## Cd<sub>3</sub>Au<sub>4</sub>Hf<sub>2</sub> [P-3m1]
r²SCAN results
average volume per atom: 19.1 Å³/atom

## InGeO<sub>3</sub> [P-31m]
LAK results
average volume per atom: 15.0 Å³/atom

## Ga<sub>3</sub>Pu [Pm-3m]
LDA results
average volume per atom: 17.8 Å³/atom

## Cs<sub>2</sub>GeCl<sub>3</sub>Br [I4mm]
WC results
average volume per atom: 33.3 Å³/atom

## C<sub>23</sub>H<sub>25</sub>NO<sub>4</sub> [P-1], under 2 GPa
LDA results
average volume per atom: 7.8 Å³/atom
experimental value: C23H25NO4 (P-1) at ambient pressure: volume 9.66 Å³/atom (173 K, diffraction)

## BaAs<sub>2</sub>Nb<sub>2</sub>O<sub>9</sub> [I4/mmm]
rev-vdW-DF2 results
average volume per atom: 12.7 Å³/atom

## Al<sub>8</sub>Ti<sub>3</sub>Ta [Cm]
PET-OMat-S (machine-learned potential) results
average volume per atom: 16.0 Å³/atom

## MnLiSbO [Pmma]
BEEF-vdW results
average volume per atom: 16.8 Å³/atom